1. hexagonal Ta2Nb2MoWN6 (P-6): DFT (PBE) mean density of states in a window of roughly ±0.4 eV centred on EF 0.411 states/eV per atom
2. alpha-Ga, at 4 GPa: DFT (PBE) lattice parameter along the a axis 4.466 Å, lattice constant b 7.588 Å, lattice parameter c 4.472 Å, theoretical density 6.112 g/cm3, mean nearest-neighbor separation 2.474 Å, min. Ga–1NN distance 2.474 Å [experimental value: Ga (Cmce): a = 4.521, b = 7.662, c = 4.527 Å (293 K, on the paper's own axes); Ga (complex, Cmce) at ambient pressure: density = 5.91 g/cm³ (298 K)]
3. cubic RbCl (Pm-3m), +0.5% biaxial strain in the (110) plane: DFT (PBE) (remark: doubtful) hole conductivity effective mass (directional harmonic mean) 1.457 m₀
4. RuPd2Ni3Si3 (Amm2): DFT (PBEsol) lattice parameter along the a axis 3.611 Å, lattice constant b 9.993 Å, lattice parameter c 6.067 Å, theoretical density 8.711 g/cm3, mean nearest-neighbor separation 2.320 Å
5. monoclinic VPtSe4 (P2/m), at 1 GPa: PBE+D3(BJ) mean atomic volume 19.7 Å³/atom
6. CaRu2ZrO6 (R32): MACE-MPA-0 (machine-learned potential) (remark: without LO-TO splitting) highest-frequency Γ mode without LO–TO splitting 591 cm^-1
7. Sn2Si4C3Ge3 (P3m1), -0.8% uniaxial strain along [1-100]: rev-vdW-DF2 lattice parameter along the a axis 3.366 Å, lattice parameter c 21.20 Å, theoretical density 4.795 g/cm3, mean nearest-neighbor separation 2.130 Å, min. Sn–1NN distance 2.094 Å, longest Sn–X distance (X = first-shell neighbor) 2.277 Å
8. rhombohedral ZrSi4C5 (R3m): SevenNet-l3i5+D3(BJ) (machine-learned potential) mean atomic volume 11.4 Å³/atom
9. hexagonal ZrNbN2 (P-6m2): SevenNet-l3i5 (machine-learned potential) E_f -1.40 eV/atom
10. hexagonal YFe5 (P6/mmm), -3% biaxial strain in the (0001) plane: DFT (PBEsol) strain component in the direction normal to (0001) 1.957 %
11. InB5N3As3 (Cm): DFT (PBEsol) mean In-site bond distance (CN = 3) 2.286 Å
12. rhombohedral Ga2TeSe (R3m), -2.4% biaxial strain in the (0001) plane: PET-OMAD-S+D3(BJ) (machine-learned potential) (remark: without LO-TO splitting) highest-frequency Γ mode without LO–TO splitting 302 cm^-1
13. HfZrN2 (P4/mmm): SCAN mean atomic volume 11.7 Å³/atom
14. monoclinic TiNbAl6 (C2/m): PET-OMat-S (machine-learned potential) lowest ω_opt(Γ) (< 0 if imaginary) 160.1 cm^-1
15. CoIrCl6, nanosheet: HSE03 computed lowest direct band-gap energy E_dir 2.214 eV
16. orthorhombic Rb2Pt3S4 (Fmmm): HSE06 hybrid DFT computed lowest direct band-gap energy E_dir 2.598 eV